Simulation summary

RbCdF3 (Pm-3m), with the lattice vectors of CsCdF3
functional: hybrid DFT (HSE06)
calculated direct gap Eg,dir: 6.338 eV

K2SnGeCl6 (Pm)
functional: PBE0@PBE
calculated direct gap Eg,dir: 4.773 eV

PtS2, sheet
functional: hybrid DFT (HSE06)
calculated direct gap Eg,dir: 2.859 eV

InTe (P63/mmc), at 1.5 GPa
functional: DFT (LDA)
remark: doubtful: the gap is so narrow that the bands may be crossed or inverted
calculated direct gap Eg,dir: 0.317 eV
experimental value: InTe (P63/mmc): band gap = 1.8 eV (film, 2 layers, scanning tunnelling spectroscopy)

GeBi4Te7 (P-3m1), -1.5% strain applied along the [0001] axis
functional: MS2
calculated direct gap Eg,dir: 0.393 eV
experimental value: unstrained GeBi4Te7 (P-3m1): band gap = 0.22 eV (0 K, intrinsic conductivity against temperature)

Pb2SbNbO6 (Amm2)
functional: HSE06@PBE
calculated direct gap Eg,dir: 3.171 eV

Na2LaYO4 (C2/m), -2% strain applied along the [100] axis
functional: DFT (PBEsol)
calculated direct gap Eg,dir: 4.122 eV

ordered CsCl0.5Br0.5 (R-3m)
functional: DFT (LDA)
calculated direct gap Eg,dir: 4.030 eV

Ga3P2As (P3m1), -0.8% biaxial strain parallel to (0001)
functional: GW (G₀W₀@PBE)
calculated direct gap Eg,dir: 1.876 eV

BaSrTi2O6 (Fm-3m)
functional: hybrid DFT (HSE06)
calculated direct gap Eg,dir: 3.248 eV
experimental value: BaSrTi2O6 (alloy, Pm-3m): smallest direct gap = 3.96 eV (film, optical transmittance)

ZnCdPb2O4 (I4mm)
functional: r²SCAN+rVV10
calculated direct gap Eg,dir: 0.521 eV

wurtzite MgO, +3.6% shear deformation between [1-100] and [0001]
functional: DFT (PBE)
calculated direct gap Eg,dir: 3.384 eV
experimental value: unstrained MgO (Fm-3m): band gap = 7.8 eV (direct)

Y3ScO6 (R3), +1% biaxial strain in the (10-10) plane
functional: DFT (r2SCAN)
calculated direct gap Eg,dir: 5.298 eV

LuIn2GaO6 (R3)
functional: vdW-DF-cx
calculated direct gap Eg,dir: 1.877 eV

LiCuZrS3 (Cmcm)
functional: DFT (LDA)
calculated direct gap Eg,dir: 0.436 eV

Cs2TlBiF6 (Fm-3m)
functional: HSE06@PBE
calculated direct gap Eg,dir: 4.114 eV

ordered Ta1.5Nb0.5O5 (Amm2), under an applied pressure of 3 GPa
functional: WC
calculated direct gap Eg,dir: 2.777 eV

ordered InSe0.75S0.25 (P3m1)
functional: PBE0
calculated direct gap Eg,dir: 1.735 eV

CsRbBi2F8 (P2/m), (010) plane strained biaxially by +1%, remaining dimensions unchanged
functional: DFT (PBEsol)
calculated direct gap Eg,dir: 4.569 eV

FeSi-type RuGe, under an applied pressure of 6 GPa
functional: PBE0@PBE
remark: doubtful: the step to a band edge, which was taken from another method's bands, may not hold here
calculated direct gap Eg,dir: 0.880 eV
experimental value: RuGe (B20 cubic, P213) at ambient pressure: band gap = 0.15 eV (ceramic, electrical resistivity)

rhombohedral LaAlO3 (R-3c), at 6 GPa
functional: hybrid DFT (HSE06)
calculated direct gap Eg,dir: 5.509 eV
experimental value: LaAlO3 (perovskite, R-3c) at ambient pressure: band gap = 5.6 eV

InAlO3 (P63/mmc), +1% biaxial strain parallel to (10-10)
functional: DFT (r2SCAN)
calculated direct gap Eg,dir: 3.268 eV

GeSe, free-standing 2D crystal, uniaxial strain of -0.8% in the sheet plane, transverse to the shortest primitive vector
functional: HSE06@PBE
calculated direct gap Eg,dir: 3.145 eV

ordered RuGe0.25Si0.75 (R3), +2% biaxial strain parallel to (0001)
functional: DFT (r2SCAN)
calculated direct gap Eg,dir: 0.321 eV

wurtzite AlN (P63mc)
functional: hybrid DFT (HSE06)
calculated direct gap Eg,dir: 5.394 eV
experimental value: band gap = 6.2 eV (2H, 300 K)

MgZn4SeTe4 (Imm2), uniaxial [001] strain of +2.4%, laterally clamped
functional: DFT (PBE)
calculated direct gap Eg,dir: 1.034 eV

ordered Sc0.875In0.125N (P2/m)
functional: DFT (PBEsol)
calculated direct gap Eg,dir: 0.347 eV

LaCl3, sheet
functional: PW91
calculated direct gap Eg,dir: 4.699 eV

CaGa2P2 (P63/mmc), +2.4% biaxial strain parallel to (0001)
functional: HSE06@PBE
remark: doubtful: the step to a band edge, which was taken from another method's bands, may not hold here
calculated direct gap Eg,dir: 0.770 eV

corundum-type Ga2O3, +2.4% biaxial strain parallel to (0001)
functional: DFT (r2SCAN)
calculated direct gap Eg,dir: 3.223 eV
experimental value: unstrained Ga2O3 (α (corundum), R-3c): smallest direct gap = 5.3 eV

ordered Mg0.5Zn0.5Cl2 (C2/m), -0.8% biaxial strain parallel to (100)
functional: PBEsol+D3
calculated direct gap Eg,dir: 4.798 eV

YSc2N3 (P-3m1)
functional: DFT (r2SCAN)
calculated direct gap Eg,dir: 1.134 eV